formula  symmetry  system  lab value  functional  result
BiLa4S7  P-4m2, No. 115  at 2 GPa  -  OFR2  electronic density of states near the Fermi level (within about 0.4 eV) 0.216 states/eV per atom
Au3V  Pm-3m, No. 221  spin arrangement: tetrahedral  -  DFT (PBEsol)  electronic density of states near the Fermi level (within about 0.4 eV) 1.263 states/eV per atom; maximum local spin moment 2.419 Bohr magnetons; total energy difference ΔE relative to the FM-initialised state 136.2 meV per V atom
Ag2Sb4Sr3Zn2  P-3m1, No. 164  +4.5% [1-100]/[0001] shear strain  -  DFT (PBEsol)  electronic density of states near the Fermi level (within about 0.4 eV) 0.116 states/eV per atom; E(ε) − E(0) 2.538 meV per atom; shear stress component 0.689 GPa
Al4LaOs  Pmma, No. 51  -1.2% isotropic strain within the (010) plane  -  DFT (PBEsol)  electronic density of states near the Fermi level (within about 0.4 eV) 0.408 states/eV per atom; ⟨σ∥⟩ (tension positive) -2.164 GPa
CGe3Si2  P3m1, No. 156  -2% isotropic strain within the (10-10) plane  -  r2SCAN meta-GGA  electronic density of states near the Fermi level (within about 0.4 eV) 0.106 states/eV per atom; E(ε) − E(0) 10.54 meV per atom; ⟨σ∥⟩ (tension positive) -4.723 GPa
CdCu7O8  P3m1  -1.5% biaxial strain in the (0001) plane, other dimensions held  -  r2SCAN meta-GGA  electronic density of states near the Fermi level (within about 0.4 eV) 0.990 states/eV per atom; E(ε) − E(0) 5.096 meV per atom; ⟨σ∥⟩ (tension positive) -4.420 GPa
Ti2Ta2SSe7  P3m1  -  -  optB88-vdW  electronic density of states near the Fermi level (within about 0.4 eV) 0.439 states/eV per atom
CoPd3  Pmmn, No. 59  parallel (FM) spin order  CoPd3 (alloy, Fm-3m): ordered moment 2 μB (for Co, neutron diffuse scattering)  r2SCAN-L  electronic density of states near the Fermi level (within about 0.4 eV) 1.105 states/eV per atom; spin polarisation in the vicinity of the Fermi level -58.58 %; maximum local spin moment 2.132 Bohr magnetons